Simulation summary

W2B (ditungsten boride) [I4/mcm], uniaxial strain ∥ [100]: +1.5% by r2SCAN meta-GGA -> lowest optical phonon at the zone centre (negative if imaginary) -86.28 cm⁻¹
K2GeH6 [Fm-3m], fixed K2SiH6 cell by DFT-LDA -> lowest optical phonon at the zone centre (negative if imaginary) 151.7 cm⁻¹
Al3B2P3As2 [R3m], under biaxial strain of +1.5% in the (0001) plane, other dimensions fixed by GGA-PBEsol -> lowest optical phonon at the zone centre (negative if imaginary) 64.02 cm⁻¹
ordered Sn0.6Si0.3Ge0.1 [R3m] by GFN1-xTB (tight binding) -> lowest optical phonon at the zone centre (negative if imaginary) 17.85 cm⁻¹
TiPtHg [P4/nmm] by HISS -> lowest optical phonon at the zone centre (negative if imaginary) 46.93 cm⁻¹
CaZrO3 (calcium zirconate) [Pm-3m], fixed CaGeO3 cell by GGA-PBEsol -> lowest optical phonon at the zone centre (negative if imaginary) -363.6 cm⁻¹
elpasolite cesium silver bismuth chloride, (001) biaxial strain, ε = -2.4% by r2SCAN meta-GGA -> lowest optical phonon at the zone centre (negative if imaginary) -33.89 cm⁻¹, mean electronic relative permittivity 3.866, long-wavelength refractive index (mean over directions) 1.966, birefringence (extraordinary less ordinary index) -0.057
CaCu4In [F-43m], uniaxial strain ∥ [001]: +0.75% by r2SCAN meta-GGA -> lowest optical phonon at the zone centre (negative if imaginary) 102.8 cm⁻¹
CuIn4AlSe8 [P-42m] by PET-OMat-S (machine-learned potential) -> lowest optical phonon at the zone centre (negative if imaginary) 42.69 cm⁻¹
TiPtAu2 [P4/mmm] by PET-OMat-S (machine-learned potential) -> lowest optical phonon at the zone centre (negative if imaginary) 50.79 cm⁻¹
Hf4PtZn [P4/mmm] by PET-MAD-S 1.6 (machine-learned potential) -> lowest optical phonon at the zone centre (negative if imaginary) 60.87 cm⁻¹
InBPSb [P21/m] by r2SCAN meta-GGA (remark: doubtful: it relaxed to a cell whose proportions differ from the given one's by over 8%) -> lowest optical phonon at the zone centre (negative if imaginary) -53.91 cm⁻¹
CoAl2 [Cmcm] by HSE12s -> lowest optical phonon at the zone centre (negative if imaginary) 170.4 cm⁻¹
MnAl (manganese aluminum) [Pm-3m], (110) biaxial strain, ε = +0.8% by optPBE-vdW -> lowest optical phonon at the zone centre (negative if imaginary) 311.8 cm⁻¹
BaSbO3 [R-3], (11-20) biaxial strain, ε = -1.5% by HISS+SOC -> lowest optical phonon at the zone centre (negative if imaginary) 49.82 cm⁻¹
Lu3AlC2F4 [Cm] by PET-MAD-S 1.6 (machine-learned potential) -> lowest optical phonon at the zone centre (negative if imaginary) -218.3 cm⁻¹
V2Si [I4/mcm], fixed Mo2Si cell by r2SCAN meta-GGA -> lowest optical phonon at the zone centre (negative if imaginary) 117.8 cm⁻¹
Hf3Sn [P63/mmc] by r2SCAN meta-GGA -> lowest optical phonon at the zone centre (negative if imaginary) 45.56 cm⁻¹
Mg6GaSn [P4/mmm] by GGA-PBEsol -> lowest optical phonon at the zone centre (negative if imaginary) 76.64 cm⁻¹, resistivity from phonons at 300 K (in the basal plane) 8.685 μΩ cm, resistivity from phonons at 300 K (along c) 9.007 μΩ cm, electron-phonon coupling constant λ 0.449, electrons' mean free path at 300 K 12.18 nm
HfPdAgSn [F-43m] by GGA-PBEsol -> lowest optical phonon at the zone centre (negative if imaginary) 96.12 cm⁻¹
Pb2Cd2S3Te [Cm], +0.8% uniaxial strain along [010] by GGA-PBEsol (remark: doubtful: this method may have relaxed the cell to another structure than the given one) -> lowest optical phonon at the zone centre (negative if imaginary) 42.79 cm⁻¹
Ga4AlP5 [I-4] by GFN1-xTB (tight binding) -> lowest optical phonon at the zone centre (negative if imaginary) 99.38 cm⁻¹
BaSrLaRuO6 [R3], +3% uniaxial strain along [11-20] by GGA-PBEsol (remark: not the ground state) -> lowest optical phonon at the zone centre (negative if imaginary) 57.87 cm⁻¹
SbSO [I4/mmm] by HSE06 hybrid DFT -> lowest optical phonon at the zone centre (negative if imaginary) -114.9 cm⁻¹
LaAuS2 [Pmma] by HSE06 hybrid DFT -> lowest optical phonon at the zone centre (negative if imaginary) 31.23 cm⁻¹
Li8SF6 [R-3] by PET-MAD-S 1.6 (machine-learned potential) -> lowest optical phonon at the zone centre (negative if imaginary) 137.0 cm⁻¹
KSr2O6I [R-3], (11-20) biaxial strain, ε = +1.5% by r2SCAN meta-GGA (remark: doubtful: the cells may differ in a second way, such as a distortion that only some of them made, so their differences needn't come from the stated change) -> lowest optical phonon at the zone centre (negative if imaginary) 72.84 cm⁻¹, mean electronic relative permittivity 3.068
ordered MnIn0.5Ga0.5 [P4/mmm], fixed Ti2InGa cell by GGA-PBEsol -> lowest optical phonon at the zone centre (negative if imaginary) 66.57 cm⁻¹
Mn2AlGe [I4mm] by PET-OMat-S (machine-learned potential) -> lowest optical phonon at the zone centre (negative if imaginary) 105.0 cm⁻¹
zircon-type lutetium phosphate by r2SCAN meta-GGA -> lowest optical phonon at the zone centre (negative if imaginary) 120.0 cm⁻¹, mean lattice thermal conductivity at 300 K 15.54 W/(m K), lattice thermal conductivity across the c axis at 300 K 14.20 W/(m K), lattice thermal conductivity along the c axis at 300 K 18.22 W/(m K), mean lattice thermal conductivity at 300 K with a single isotope of each element 15.56 W/(m K) [experimental value: thermal conductivity 11.97 W/(m K) (polycrystal, 98% dense, 293 K, from thermal diffusivity and specific heat)]
GaAl2P2Sb [Imm2] by PET-OMat-S (machine-learned potential) -> lowest optical phonon at the zone centre (negative if imaginary) 69.34 cm⁻¹
ordered Cd0.25Zn0.75S [Amm2], (001) biaxial strain, ε = -1.6% by r2SCAN meta-GGA -> lowest optical phonon at the zone centre (negative if imaginary) 47.22 cm⁻¹, mean electronic relative permittivity 5.482, long-wavelength refractive index (mean over directions) 2.341